Calculations on orthorhombic AlGaP2 (Pna21) with r2SCAN yield a modulus of rigidity of 53 GPa and a Young's modulus (Y) of 133 GPa.
With r2SCAN, we obtain for rhombohedral MoNb2B6 (R-3m) a modulus of rigidity of 191 GPa and a Young's modulus (Y) of 473 GPa.
Calculations on tetragonal Be2SiTe4 (I-42m) with r2SCAN+rVV10 yield a modulus of rigidity of 14 GPa and a Young's modulus (Y) of 34 GPa.
With r2SCAN, we obtain for Tb3O4F (R-3m) a modulus of rigidity of 58.9 GPa and a Young's modulus (Y) of 157 GPa.
Calculations on orthorhombic Zn4CdRb2As4 (Cmcm) with r2SCAN yield a modulus of rigidity of 28 GPa and a Young's modulus (Y) of 71 GPa.
With r2SCAN, we obtain for Li3Sc2Al15 (R-3m) a modulus of rigidity of 61 GPa and a Young's modulus (Y) of 146 GPa.
Calculations on Co3AlO6 (R3) with r2SCAN yield a modulus of rigidity of 165 GPa and a Young's modulus (Y) of 412 GPa.
With r2SCAN, we obtain for tetragonal Be3ZnO4 (I-42m) a modulus of rigidity of 115 GPa and a Young's modulus (Y) of 289 GPa.
With r2SCAN+U, we obtain for CuNiMn2O6 (P1) a modulus of rigidity of 73 GPa and a Young's modulus (Y) of 196 GPa.
With r2SCAN, we obtain for triclinic W4ZrY7N16 (P-1) a modulus of rigidity of 68 GPa and a Young's modulus (Y) of 176 GPa.
With r2SCAN, we obtain for VN (I4/mmm) a modulus of rigidity of 147 GPa and a Young's modulus (Y) of 372 GPa. Measurements on VN (NaCl type, Fm-3m) find a shear modulus of 142 GPa. Measurements on VN (cubic, Fm-3m) find a Young's modulus of 380 GPa (298 K).
Calculations on rhombohedral RuLaBa3O6 (R-3c) with r2SCAN yield a modulus of rigidity of 44 GPa and a Young's modulus (Y) of 117 GPa.
With r2SCAN, we obtain for hexagonal BeTiC (P63/mmc) a modulus of rigidity of 223 GPa and a Young's modulus (Y) of 505 GPa.
Calculations on rhombohedral Ti2ZrB4C (R-3m) with r2SCAN yield a modulus of rigidity of 234 GPa and a Young's modulus (Y) of 535 GPa.
Calculations on hexagonal BiBaK (P63/mmc) with r2SCAN+rVV10 yield a modulus of rigidity of 14 GPa and a Young's modulus (Y) of 35 GPa.
Calculations on Mg3Si2O5(OH)4 (P31m) with r2SCAN+rVV10 yield a modulus of rigidity of 36 GPa and a Young's modulus (Y) of 93 GPa. In experiments on Mg3Si2O5(OH)4 (chrysotile), the Young's modulus is 162 GPa (natural asbestos fibre).
With r2SCAN+rVV10, we obtain for trigonal InZn2PSe2 (P3m1) a modulus of rigidity of 30 GPa and a Young's modulus (Y) of 79 GPa.
Calculations on tetragonal N4H16NbW3O12 (I-4m2) with r2SCAN yield a modulus of rigidity of 127 GPa and a Young's modulus (Y) of 318 GPa.
Calculations on tetragonal V4GaNaK4O14 (P-4) with r2SCAN+U yield a modulus of rigidity of 12 GPa and a Young's modulus (Y) of 32 GPa.
With r2SCAN, we obtain for cubic MoMg2O4 (Fd-3m) a modulus of rigidity of 54 GPa and a Young's modulus (Y) of 147 GPa.
Calculations on cubic Bi2Mg3 (Ia-3) with r2SCAN yield a modulus of rigidity of 18 GPa and a Young's modulus (Y) of 47 GPa. Experimentally, Bi2Mg3 (P-3m1) has a shear modulus of 13.4 GPa (resonant ultrasound spectroscopy) and a Young's modulus of 36 GPa (by resonant ultrasound spectroscopy).
Calculations on cubic PaB12 (Fm-3m) with r2SCAN yield a modulus of rigidity of 232 GPa and a Young's modulus (Y) of 530 GPa.
Calculations on monoclinic Cu14BaO8 (C2/c) with r2SCAN+U yield a modulus of rigidity of 7 GPa and a Young's modulus (Y) of 21 GPa.
Calculations on VMoO5 (P4/n) with r2SCAN+U yield a modulus of rigidity of 29 GPa and a Young's modulus (Y) of 65 GPa.
With r2SCAN, we obtain for monoclinic Pd3NiSi4 (P21/m) a modulus of rigidity of 70 GPa and a Young's modulus (Y) of 184 GPa.
With r2SCAN, we obtain for orthorhombic PtRuZrHfSb2 (Pmm2) a modulus of rigidity of 69 GPa and a Young's modulus (Y) of 180 GPa.
Calculations on trigonal Cr2Ni2Ge2O9 (P-3c1) with r2SCAN+U yield a modulus of rigidity of 107 GPa and a Young's modulus (Y) of 275 GPa.
With r2SCAN, we obtain for orthorhombic ZnRu2B2 (Cmmm) a modulus of rigidity of 100 GPa and a Young's modulus (Y) of 260 GPa.
With r2SCAN, we obtain for triclinic Al6Mg5O14 (P-1) a modulus of rigidity of 111 GPa and a Young's modulus (Y) of 279 GPa.
Calculations on tetragonal TcMo2Si (P42/mmc) with r2SCAN yield a modulus of rigidity of 128 GPa and a Young's modulus (Y) of 332 GPa.
Calculations on cubic Ta2O3N (Pn-3m) with PBEsol yield a modulus of rigidity of 71 GPa and a Young's modulus (Y) of 197 GPa.
Calculations on monoclinic Al2CuNaTe4 (Pc) with r2SCAN+rVV10 yield a modulus of rigidity of 13 GPa and a Young's modulus (Y) of 35 GPa.